{"compound": "FeVO4", "space_group": "P31c", "method": "r²SCAN+U", "theoretical density [g/cm³]": 2.13, "E_compound − E_competing phases [meV per atom]": 56, "observed": "FeVO4 (phase not stated): density 3.65 g/cm³ (crystalline phase)"}
{"compound": "trigonal Cu3Si2O7", "space_group": "P-3m1", "method": "r²SCAN+D4", "mean atomic volume [A^3/atom]": 14}
{"compound": "cubic SrAcMnFeO6", "space_group": "F-43m", "method": "DFT-r2SCAN", "theoretical density [g/cm³]": 7.33, "E_compound − E_competing phases [meV per atom]": -29, "crystal binding energy relative to isolated atoms [eV per atom]": 5.76}
{"compound": "tetragonal Ni5Al2Si", "space_group": "I4/mmm", "method": "DFT-r2SCAN", "E_f [eV per atom]": -0.5}
{"compound": "tetragonal Sr2BiNiO6", "space_group": "I4/m", "method": "DFT-r2SCAN", "maximum atomic magnetic moment μ_max [Bohr magnetons]": 1.43, "saturation magnetization [T]": 0.00, "E(lowest non-FM order) − E(FM) [meV per magnetic atom]": -2}
{"compound": "tetragonal FePt5As", "space_group": "P4/mmm", "method": "DFT-r2SCAN", "mean atomic volume [A^3/atom]": 16}
{"compound": "hexagonal RhTeCl", "space_group": "P6_3/mmc", "method": "r²SCAN+rVV10", "lowest optical phonon frequency ω_opt(Γ) [cm^-1]": -9, "wavenumber of the highest vibrational mode at the Brillouin zone center with TO–LO splitting [cm^-1]": 270}
{"compound": "tetragonal Mg4Ir5Ga3", "space_group": "I-4m2", "method": "DFT-r2SCAN", "theoretical density [g/cm³]": 12.05, "E_compound − E_competing phases [meV per atom]": 11, "crystal binding energy relative to isolated atoms [eV per atom]": 4.71, "electronic DOS g(EF) [per eV per atom]": 0.26}
{"compound": "hexagonal Be3BN3", "space_group": "P6_3cm", "method": "DFT-PBE", "theoretical density [g/cm³]": 2.67, "E_compound − E_competing phases [meV per atom]": 260, "crystal binding energy relative to isolated atoms [eV per atom]": 5.61}
{"compound": "tetragonal Ba3ZnON2", "space_group": "P4/mmm", "method": "DFT-HSE06", "calculated bandgap [eV]": 1.3}
{"compound": "orthorhombic K2NiO3", "space_group": "Cmcm", "method": "DFT-r2SCAN", "calculated minimum vertical gap between the valence and conduction bands [eV]": 0.69}
{"compound": "IrZnB", "space_group": "Fdd2", "method": "DFT-PBE", "calculated bandgap [eV]": 0.0}
{"compound": "tetragonal NaTlS", "space_group": "P4/nmm", "method": "r²SCAN+rVV10", "mean atomic volume [A^3/atom]": 25}
{"compound": "tetragonal BaBeI4", "space_group": "P4/nbm", "method": "DD-r²SCANH with spin-orbit coupling", "DD-r2SCANH minimum direct gap minus fundamental gap [eV]": 0.00}
{"compound": "half-Heusler MnPtSn", "method": "DFT-PBE", "E_f [eV per atom]": -0.3}
{"compound": "rhombohedral GaVMoF6", "space_group": "R3m", "method": "r²SCAN+U", "E_f [eV per atom]": -2.6}
{"compound": "rhombohedral Ho3Ru7B2", "space_group": "R-3m", "method": "DFT-PBE", "modulus of elasticity in shear [GPa]": 49, "E-modulus [GPa]": 136}
{"compound": "orthorhombic VFe3Ni4", "space_group": "Fmmm", "method": "r²SCAN+rVV10", "net magnetization [μB per atom]": 1.1}
{"compound": "rhombohedral Li2MnF6", "space_group": "R32", "method": "DFT-r2SCAN", "theoretical density [g/cm³]": 1.07, "E_compound − E_competing phases [meV per atom]": 144, "crystal binding energy relative to isolated atoms [eV per atom]": 4.12}
{"compound": "Ba2AuAs", "space_group": "Fm-3m", "method": "r²SCAN+rVV10", "net magnetization [μB per atom]": 0.0}
{"compound": "rhombohedral Rb2Pt3O4", "space_group": "R-3m", "method": "DFT-HSE06", "E_f [eV per atom]": -0.8}
{"compound": "rhombohedral Cs3KSiS4", "space_group": "R3m", "method": "DFT-PBE", "theoretical density [g/cm³]": 3.02, "E_compound − E_competing phases [meV per atom]": 33, "crystal binding energy relative to isolated atoms [eV per atom]": 3.30}
{"compound": "orthorhombic LuAlO3", "method": "DFT-r2SCAN", "ε∞ (r2SCAN)": 3.83}
{"compound": "monoclinic KLiSi2O5", "space_group": "P2_1", "method": "DFT-r2SCAN", "mean atomic volume [A^3/atom]": 13, "observed": "volume 12.99 Å³/atom (150 K, diffraction)"}
{"compound": "cubic Na4Mg(CN2)3", "space_group": "Im-3m", "method": "DFT-r2SCAN", "E_f [eV per atom]": -0.7}
{"compound": "rhombohedral TaMn4Co10Ge5", "space_group": "R-3m", "method": "DFT-r2SCAN", "E_f [eV per atom]": -0.3}
{"compound": "tetragonal K2VBr4F2", "space_group": "I4/mmm", "method": "r²SCAN+U+rVV10", "net magnetization [μB per atom]": 0.0}
{"compound": "monoclinic Cs2Hg2I5Br", "space_group": "C2", "method": "DFT-r2SCAN", "mean atomic volume [A^3/atom]": 47}
{"compound": "trigonal Be(BF4)F", "space_group": "P31c", "method": "DFT-r2SCAN", "static εr": 3}
{"compound": "orthorhombic Na5ScO4", "space_group": "Pmmn", "method": "DFT-r2SCAN", "theoretical density [g/cm³]": 2.50, "E_compound − E_competing phases [meV per atom]": 26, "crystal binding energy relative to isolated atoms [eV per atom]": 4.11}
{"compound": "tetragonal B2AsN", "space_group": "I-42d", "method": "DFT-r2SCAN", "net magnetization [μB per atom]": 0.0}
{"compound": "rhombohedral Ra2WMoO6", "space_group": "R-3m", "method": "r²SCAN+U", "net magnetization [μB per atom]": 0.2}